Calculated properties

r²SCAN run on RhCu (R-3m, rhombohedral) finished: phonon-induced electrical resistivity parallel to the basal plane at 300 K = 9.790 uOhm cm, ρc (phonon-limited, 300 K) = 10.05 uOhm cm, λe-ph = 0.358, electron mean free path at 300 K = 5.757 nm
GGA-PBEsol run on Ba2SrIn2As2P2 (Cm, monoclinic) (remark: doubtful: the gap is so narrow that the bands may be inverted) finished: hole effective mass mh* harmonically averaged over directions = 0.537 mₑ
HSE run on MoPt4 (I4/m, tetragonal) finished: computed band gap = 0.00 eV
GGA-PBEsol run on PdV2O6 (C2/m, monoclinic) finished: isotropic aggregate VS = 2.059 km s⁻¹, ΘD (elastic) = 280.7 K
LDA run on In4AlP5 (Imm2, orthorhombic) finished: computed band gap = 0.75 eV; vs lab value: Al0.2In0.8P (P63mc): band gap 1.8 eV (nanostructure, 300 K, broad cathodoluminescence peak assigned to the shell)
GGA-PBEsol run on Li5PS (P4/mmm, tetragonal), +1.6% uniaxial strain along [001] (remark: without LO-TO splitting) finished: highest phonon wavenumber at q = 0 (without LO–TO splitting) = 476 cm-1
MACE-MPA-0 (machine-learned potential) run on Ag2HgSiSeTe3 (Cm, monoclinic) finished: ΔHf = -0.17 eV atom⁻¹
GGA-PBEsol run on Zn2Hg4Se5Te (P3m1, trigonal), +3% biaxial strain in the (10-10) plane, other dimensions held finished: energy relative to the unstrained structure = 16.98 meV/atom, direction-averaged in-plane stress σip (positive for tension) = 3.097 GPa
GAM run on HfZr2GeO8 (Cmm2, orthorhombic) finished: ⟨ε∞⟩ = 4.824, directionally averaged long-wavelength refractive index = 2.196
HSE run on IrAg2CuAl4 (P3m1, trigonal) finished: bulk modulus B = 122 GPa
PET-OMat-S (machine-learned potential) run on SrPb2Bi (P4/mmm), +1.6% biaxial strain in the (110) plane, other dimensions held finished: energy relative to the unstrained structure = 3.975 meV/atom, direction-averaged in-plane stress σip (positive for tension) = 1.156 GPa
AM05 run on Cd4SnS5 (I4/mmm, tetragonal), at 0.5 GPa finished: density of states within about 0.2 eV of the Fermi energy = 0.113 states/eV per atom
GGA-PBEsol run on ScIn2Al (P4/mmm, tetragonal), on the lattice of YIn2Al (remark: doubtful) finished: Fermi-surface average of vF = 5.635 10⁵ m/s
vdW-DF3-opt1 run on TiMoSi (Ima2, orthorhombic) finished: mean atomic volume = 14.7 Å3/atom
GGA-PBEsol run on W5Mo4 (I4/mmm, tetragonal), -3% biaxial strain in the (100) plane finished: density of states within about 0.2 eV of the Fermi energy = 0.546 states/eV per atom, energy relative to the unstrained structure = 53.84 meV/atom, direction-averaged in-plane stress σip (positive for tension) = -18.82 GPa
HSE run on Ta3Mo5 (Amm2, orthorhombic) finished: mean atomic volume = 16.3 Å3/atom
GGA-PBEsol run on Rh2AgIn (P4/mmm, tetragonal) finished: c13 = 163.1 GPa, c33 = 194.9 GPa, c44 = 106.8 GPa, νH = 0.363
AM05 run on TiNiPt5 (P4/mmm, tetragonal) (remark: doubtful: it includes the strain energy of another functional's geometry) finished: ΔHf = -0.28 eV atom⁻¹
r²SCAN run on LuCuGe (P6_3mc, hexagonal) finished: ΔHf = -0.72 eV atom⁻¹
r²SCAN+D4+SOC run on Sr2Ca2SbBiO (I4mm, tetragonal), -1% uniaxial strain along [001] finished: computed band gap = 0.72 eV
PET-MAD-S 1.6 (machine-learned potential) run on ScTaTi2P2 (I4mm, tetragonal) finished: ΔHf = -1.08 eV atom⁻¹
AM05 run on HP-clinoenstatite MgSiO3, -1.5% biaxial strain in the (001) plane finished: energy relative to the unstrained structure = 3.603 meV/atom, direction-averaged in-plane stress σip (positive for tension) = -3.511 GPa
LDA run on Bi2S2Se (R-3m, rhombohedral), +0.8% uniaxial strain along [1-100] finished: computed band gap = 0.62 eV
GGA-PBEsol run on ScAlN2 (P4/mmm, tetragonal) (remark: without LO-TO splitting) finished: highest phonon wavenumber at q = 0 (without LO–TO splitting) = 630 cm-1
PET-MAD-S 1.6 (machine-learned potential) run on Cu2InGaSe4 (I-4) finished: mean atomic volume = 25.0 Å3/atom
HSE06+D3 run on SiH3Br (Cmc2_1, orthorhombic), at 2 GPa finished: lowest optical phonon frequency at Γ (imaginary shown as negative) = 49.66 cm-1
HSE run on B1 GaN finished: computed minimum direct band gap = 4.103 eV; vs lab value: GaN (2H, P63mc): band gap 3.4 eV
r²SCANh run on AgNCO (P21/m), -4.5% uniaxial strain along [100] finished: computed band gap = 4.14 eV
PET-MAD-S 1.6 (machine-learned potential) run on Cs2CaI3Cl (Immm, orthorhombic) finished: ΔHf = -2.13 eV atom⁻¹
r²SCAN run on MgCd4O5 (I4/m, tetragonal), +2% biaxial strain in the (100) plane (remark: without LO-TO splitting) finished: highest phonon wavenumber at q = 0 (without LO–TO splitting) = 457 cm-1
PET-OMAD-S (machine-learned potential) run on CaAgAs (I4/mmm, tetragonal) finished: lowest optical phonon frequency at Γ (imaginary shown as negative) = 75.06 cm-1
HSE run on SrCaGe2 (Amm2, orthorhombic) finished: density of states within about 0.4 eV of the Fermi energy = 0.303 states/eV per atom, maximum phonon frequency at Γ (simulation cell) = 209.1 cm-1, SrGe–CaGe mixing energy (Cmcm endmembers as reference) = 11.34 meV/atom